Compound, Symmetry, System, Method, Remark, Result, measured
Ca2SnSe2S, Imm2, under biaxial strain of +0.75% in the (001) plane, PBEsol, -, strain energy per atom 0.931 meV atom⁻¹; mean biaxial stress (tension positive) 0.785 GPa, -
Ta3Fe3Ni3Al2Ga, Imm2, -, optB86b-vdW, -, net magnetic moment μ 0.3 μB per atom, -
ThSe2Cl2, C2/m, under biaxial strain of -3% in the (001) plane, r2SCAN+rVV10, -, computed band gap 1.4 eV, -
CsBaSb, P4/nmm, -, optB88-vdW, -, volume 51 Å^3/atom, -
Cr2Co, Fd-3m, under biaxial strain of -0.5% in the (111) plane, PBEsol, -, strain energy per atom 0.723 meV atom⁻¹; mean biaxial stress (tension positive) -2.088 GPa, -
marcasite FeS2, Pnnm, at 8 GPa, r2SCAN, -, G_H 151.2 GPa; Young's modulus E in the Hill approximation 359.7 GPa; Poisson's ratio (Voigt–Reuss–Hill average) 0.190; polycrystalline P-wave velocity 8.748 km s⁻¹; v_t (polycrystal) 5.413 km s⁻¹, "FeS2 (Pa-3) at ambient pressure: longitudinal speed of sound 7.87 km/s (from the elastic moduli and density); FeS2 (pyrite, Pa-3) at ambient pressure: shear modulus 132.5 GPa, Young's modulus 286.8 GPa (298 K, average value), Poisson's ratio 0.137, transverse speed of sound 5.05 km/s (mean value for mineral)"
Ca2MgVO4, Cmmm, -, r2SCAN, not the ground state, volume 12 Å^3/atom, -
FeNi2Te4, C2/m, under an applied pressure of 10 GPa, PBEsol+DMFT, -, largest long-lived d-shell local moment in the paramagnetic state 0.381 μB; instantaneous d-shell moment (maximum over sites) 1.667 μB; m*/m_band 1.327, -
BaRh2Sn, R-3m, uniaxial strain ε = +1.5% along [0001], r2SCAN, -, average lateral strain -0.166 %, -
TlPS2TeSe, P1, -, PET-OMAD-S (machine-learned potential), -, K_0 19 GPa, -
HfTaPt10, C2/m, "biaxially strained by -3% in the (001) plane, cell otherwise fixed", r2SCAN, -, average nearest-neighbor distance 2.706 Å; shortest Pt–neighbor distance in the first coordination shell 2.683 Å; longest Pt bond length in the first coordination shell 2.859 Å, -
Zn2GaAl3O8, R-3m, under biaxial strain of +1.2% in the (0001) plane, PBEsol, -, volume 10 Å^3/atom, -
CaAuCu, Imm2, -, PET-OMAD-S (machine-learned potential), -, volume 20 Å^3/atom, -
ordered SnSe0.6Te0.4, Immm, constrained to the Pb5Se3Te2 lattice, PBEsol, without LO-TO splitting, ω_max(Γ) 131 1/cm, -
RuIr3, Cmmm, -, r2SCAN+SOC, -, DOS near E_F (about ±0.2 eV) 0.878 states/eV per atom; ⟨v_F⟩ 6.359 10⁵ m/s; ΔE (vs. I4/mmm phase) 8.66 meV atom⁻¹, -
Na2ZnSnS4, I-42m, -, r2SCAN+D3(BJ)+SOC, -, formation enthalpy -1.0 eV/atom, -